compound  symmetry  functional  remark  formation energy [eV atom⁻¹]  experimental value
orthorhombic Ti2SeS  Pmc2_1  WC  doubtful: it includes the strain energy of another functional's geometry  -1.4  -
tetragonal Sc2VIr5C2 (scandium vanadium iridium carbide)  P4/mbm  PBE  -  -0.2  -
orthorhombic HfSiN  Cmmm  PET-OMat-S (machine-learned potential)  -  -0.4  -
K2NiVF7  Imma  PBE+U  -  -3.0  -
tetragonal intermetallic Tb7Ni4Sn13  P4/m  PBE  -  -0.6  -
gamma-trisilicon tetranitride  Fd-3m  SevenNet-0 (machine-learned potential)  -  -1.0  formation enthalpy = -776 kJ/mol (powder, oxide melt drop solution calorimetry)
CuAu-ordered GaInSb2  -  revPBE+D3(BJ)  doubtful: it includes the strain energy of another functional's geometry  0.0  -
rhombohedral InSc4N5 (indium scandium nitride)  R-3m  revTPSS  doubtful: it includes the strain energy of another functional's geometry  -1.5  -
orthorhombic intermetallic Mn2CrCo  Pmm2  LDA  doubtful: it includes the strain energy of another functional's geometry  0.0  -
orthorhombic Ta2O5 (ditantalum pentoxide)  Cmmm  PW91  doubtful: it includes the strain energy of another functional's geometry  -2.9  Ta2O5 (phase not stated): formation enthalpy = -2050 kJ/mol (293 K)
NbMoS4  P2/m  PBE  doubtful: it includes the strain energy of another functional's geometry  -0.8  -
monoclinic Ba2SrV6O15 (barium strontium vanadium oxide)  C2  PBE+U  -  -2.8  -